First-principles data

DFT-PBE predicts that rhombohedral Na<sub>2</sub>TaNbO<sub>6</sub> in R3 (remark: doubtful) has a hole mass (harmonic mean over directions) of 3.374 m_e.
PBE+D3(BJ) gives tetragonal Ba<sub>2</sub>InSbO<sub>6</sub> in P4/mmm a formation energy of -2.14 eV/atom.
DFT (r2SCAN) gives trigonal Ta<sub>2</sub>TiC<sub>3</sub> in P-3m1 a theoretical band gap of 0.00 eV.
DFT-PBE gives orthorhombic RuPbS<sub>4</sub> in Cmmm a density of states within about 0.2 eV of the Fermi level of 0.924 states/eV per atom.
DFT (LDA) gives hexagonal MnFeGe<sub>2</sub> in P6/mmm (ε<sub>biax</sub> = +1% in the (0001) plane) a net magnetic moment of 0.67 μB/atom.
PBE+U predicts that monoclinic Sr<sub>2</sub>NiP<sub>2</sub>O<sub>8</sub> in C2/m has a net magnetic moment of 0.00 μB/atom.
PBE+D3(BJ) gives sulphotsumoite (Bi<sub>3</sub>Te<sub>2</sub>S) (ε<sub>biax</sub> = -0.8% in the (0001) plane) an energy relative to the unstrained cell of 0.893 meV/atom and a mean in-plane stress, positive in tension of -0.571 GPa.
MACE-MPA-0 (machine-learned potential) gives hexagonal TaB<sub>2</sub> (remark: without LO-TO splitting) a highest zone-center phonon frequency of 740 cm-1.
GW (G0W0@PBE) gives FeSi-type RuSi (at a pressure of 1.5 GPa) (remark: doubtful: the step to a band edge, which was taken from another method's bands, may not hold here) a theoretical smallest direct gap of 0.451 eV. Experiment gives RuSi (P213) at ambient pressure a band gap of 0.26 eV (electrical transport).
PET-OMat-S (machine-learned potential) predicts that monoclinic TiCoNi<sub>2</sub>Si<sub>4</sub> in Pm has a volume of 12.9 Å³/atom.
DFT-PBEsol predicts that Ti3CN2 in C2/m (-3% biaxial strain in the (001) plane) has a volume of 9.1 Å³/atom.
SCAN predicts that trigonal HfMoCN in P3m1 (-3.6% biaxial strain in (0001), no Poisson relaxation) has a density of states within about 0.2 eV of the Fermi level of 0.733 states/eV per atom and a mean Fermi velocity of 3.130 10⁵ m/s.